[DFT-LDA] AsGa2N in #160, applied [11-20]–[0001] shear of +2.25%: mean density of states in a window of roughly ±0.2 eV centred on EF = 0.147 states/eV per atom
[BLYP] NbTe4W, atomically thin sheet: mean density of states in a window of roughly ±0.2 eV centred on EF = 0.667 states/eV per atom
[GGA-PBEsol] ZrNi4In in F-43m: mean density of states in a window of roughly ±0.2 eV centred on EF = 0.855 states/eV per atom
[MS2] GeIrNiSi in #26: mean density of states in a window of roughly ±0.2 eV centred on EF = 0.323 states/eV per atom
[rev-vdW-DF2] Pb2NiN2 in I4/mmm, at 8 GPa: mean density of states in a window of roughly ±0.2 eV centred on EF = 0.839 states/eV per atom
[GGA-PBE] Ni3PdSi4 in #6: mean density of states in a window of roughly ±0.2 eV centred on EF = 0.279 states/eV per atom
[GGA-PBEsol] TaTi in #65, uniaxially strained by +1.2% along [100]: mean density of states in a window of roughly ±0.2 eV centred on EF = 1.835 states/eV per atom, average vF = 3.451 10⁵ m/s
[GGA-PBEsol] Ga3Hf3In2 in #187: mean density of states in a window of roughly ±0.2 eV centred on EF = 0.553 states/eV per atom
[PW91] CdCu2Sn in #187, +2.4% biaxial strain in (11-20), no Poisson relaxation: mean density of states in a window of roughly ±0.2 eV centred on EF = 0.478 states/eV per atom, average vF = 9.379 10⁵ m/s
[GGA-PBE] TaWN2 in P3m1: mean density of states in a window of roughly ±0.2 eV centred on EF = 0.625 states/eV per atom
[WC] Li2N6NbOs in #148: mean density of states in a window of roughly ±0.2 eV centred on EF = 0.581 states/eV per atom
[GGA-PBEsol] CoCuNi in #44, +3% biaxial strain in (100), no Poisson relaxation: mean density of states in a window of roughly ±0.2 eV centred on EF = 1.232 states/eV per atom, average vF = 2.263 10⁵ m/s, degree of spin polarisation around EF = -73.68 %, largest atomic spin magnetic moment = 1.704 μB, E_strained − E_unstrained = 26.07 meV per atom, mean biaxial stress (tension positive) = 12.19 GPa
[r2SCAN meta-GGA] hcp cadmium: mean density of states in a window of roughly ±0.2 eV centred on EF = 0.205 states/eV per atom
[GGA-PBEsol] B2 PtSc: mean density of states in a window of roughly ±0.2 eV centred on EF = 0.624 states/eV per atom, average vF = 6.942 10⁵ m/s
[optB88-vdW] Pt3S2Se4 in #164 (remark: doubtful): mean density of states in a window of roughly ±0.2 eV centred on EF = 0.161 states/eV per atom
[DFT-LDA] MoReS4, atomically thin sheet, uniaxially strained by +1% along a shortest lattice vector, transverse dimensions unchanged: mean density of states in a window of roughly ±0.2 eV centred on EF = 0.530 states/eV per atom
[r2SCAN meta-GGA] rock-salt CoO in Fm-3m (remark: not the ground state): mean density of states in a window of roughly ±0.2 eV centred on EF = 1.791 states/eV per atom, average vF = 0.903 10⁵ m/s, degree of spin polarisation around EF = -99.74 %, largest atomic spin magnetic moment = 2.642 μB; vs expt.: ordered moment = 3.98 μB (for Co)
[r2SCAN meta-GGA] Pt3SSe3Te2 in P3m1, +1.5% biaxial strain in the (0001) plane (remark: doubtful): mean density of states in a window of roughly ±0.2 eV centred on EF = 0.261 states/eV per atom
[GGA-PBEsol] CoGeNiSi in #26, uniaxially strained by -4.5% along [100]: mean density of states in a window of roughly ±0.2 eV centred on EF = 0.369 states/eV per atom, E_strained − E_unstrained = 4.621 meV per atom, uniaxial tensile stress (negative in compression) = -2.446 GPa
[GGA-PBEsol] Ti4NbN5 in C2/m, +1% biaxial strain in the (010) plane: mean density of states in a window of roughly ±0.2 eV centred on EF = 0.422 states/eV per atom, E_strained − E_unstrained = 3.295 meV per atom, mean biaxial stress (tension positive) = 5.712 GPa
[GGA-PBEsol] CdCu4S5 in #160: mean density of states in a window of roughly ±0.2 eV centred on EF = 0.723 states/eV per atom
[GGA-PBE] IrCo in R-3m, +1.6% uniaxial strain along [11-20], other dimensions held (remark: not the ground state): mean density of states in a window of roughly ±0.2 eV centred on EF = 1.441 states/eV per atom, average vF = 3.786 10⁵ m/s, degree of spin polarisation around EF = -15.49 %, largest atomic spin magnetic moment = 1.570 μB, E_strained − E_unstrained = 4.943 meV per atom, uniaxial tensile stress (negative in compression) = 7.627 GPa
[AM05] NaCl-type lanthanum phosphide (remark: doubtful): mean density of states in a window of roughly ±0.2 eV centred on EF = 0.119 states/eV per atom
[rev-vdW-DF2] Al2B3N4Sb in #8, at 4.5 GPa: mean density of states in a window of roughly ±0.2 eV centred on EF = 0.111 states/eV per atom
[GGA-PBEsol] AgCuSi4Zr2 in #115, uniaxially strained by -0.5% along [110]: mean density of states in a window of roughly ±0.2 eV centred on EF = 0.394 states/eV per atom, E_strained − E_unstrained = 0.294 meV per atom, uniaxial tensile stress (negative in compression) = -1.264 GPa
[GGA-PBEsol] LuMgOsY in #216, uniaxially strained by +1.6% along [110]: mean density of states in a window of roughly ±0.2 eV centred on EF = 0.592 states/eV per atom, average vF = 4.612 10⁵ m/s, E_strained − E_unstrained = 1.367 meV per atom, uniaxial tensile stress (negative in compression) = 1.393 GPa
[GGA-PBE] Al2Ca in #227, lattice fixed to that of CaIr2: mean density of states in a window of roughly ±0.2 eV centred on EF = 0.444 states/eV per atom
[GGA-PBEsol] AlB2-type CrB2 in P6/mmm, at 16 GPa: mean density of states in a window of roughly ±0.2 eV centred on EF = 0.785 states/eV per atom, average vF = 2.825 10⁵ m/s, degree of spin polarisation around EF = 54.39 %, largest atomic spin magnetic moment = 0.645 μB; vs expt.: CrB2 (hexagonal C32 (AlB2-type), P6/mmm) at ambient pressure: ordered moment = 0.5 μB (single crystal, for Cr, neutron scattering)
[GGA-PBEsol] YZn5 in #191: mean density of states in a window of roughly ±0.2 eV centred on EF = 0.317 states/eV per atom, melting temperature Tm = 1079 K
[GGA-PBE] Au2LiSb2 in #139, at 1 GPa: mean density of states in a window of roughly ±0.2 eV centred on EF = 0.296 states/eV per atom
[GGA-PBEsol] RbCuAlN2 in P-4m2: mean density of states in a window of roughly ±0.2 eV centred on EF = 0.518 states/eV per atom, degree of spin polarisation around EF = 26.79 %, largest atomic spin magnetic moment = 0.261 μB
[PBE+D2] Bi2Te3-type In2Te3 in R-3m, +2.4% biaxial strain in the (0001) plane, other dimensions held: mean density of states in a window of roughly ±0.2 eV centred on EF = 0.285 states/eV per atom